Task: estimate the rVV10 result for In$_{2}$ClI [Amm2].
Answer: volume 34 Å³/atom

Q: What does LDA give for Li2AgAl [F-43m]?
A: The volume is 15 Å³/atom.
Measurements on Li2AgAl (F-43m) find a volume of 16.00 Å³/atom (diffraction).

Task: estimate the GGA-PBEsol result for 4H-SiC (biaxially strained by +4.5% in the (0001) plane).
Answer: volume 11 Å³/atom
As measured, unstrained SiC (R3m) has a volume of 10.35 Å³/atom (diffraction).

Q: What does LDA give for β-WSi$_{2}$?
A: The volume is 13 Å³/atom.
When WSi2 (I4/mmm) is measured, the volume is 13.48 Å³/atom (diffraction).

Q: What does SevenNet-l3i5 (machine-learned potential) give for AuCu$_{5}$Sn$_{6}$ [P$\bar{3}$m1] (at a pressure of 2 GPa)?
A: The volume is 19 Å³/atom.

Task: estimate the MACE-MPA-0 (machine-learned potential) result for IrCo$_{2}$Ni [P4/mmm].
Answer: volume 12 Å³/atom

Task: estimate the GGA-PBEsol result for Heusler Co$_{2}$FeGa.
Answer: volume 11 Å³/atom
In the lab, it shows a volume of 11.80 Å³/atom (diffraction).

Task: estimate the GGA-PBE result for Al8 Fe4 Tm1 [I4/mmm, no. 139].
Answer: volume 14 Å³/atom

Q: What does PET-OMat-S (machine-learned potential) give for Sc3V3N8 [P-6]?
A: The volume is 15 Å³/atom.

Task: estimate the SevenNet-l3i5 (machine-learned potential) result for Na$_{7}$LiB$_{4}$O$_{10}$ [P1] (biaxially strained by +1% in the (001) plane).
Answer: volume 12 Å³/atom

Q: What does CHGNet 0.3.0+D3(BJ) (machine-learned potential) give for In$_{5}$Sc$_{3}$N$_{8}$ [Cmm2] (biaxially strained by +1.5% in the (010) plane)?
A: The volume is 15 Å³/atom.

Q: What does GGA-PBEsol give for Pt10GaAlP2 [Pmmm]?
A: The volume is 15 Å³/atom.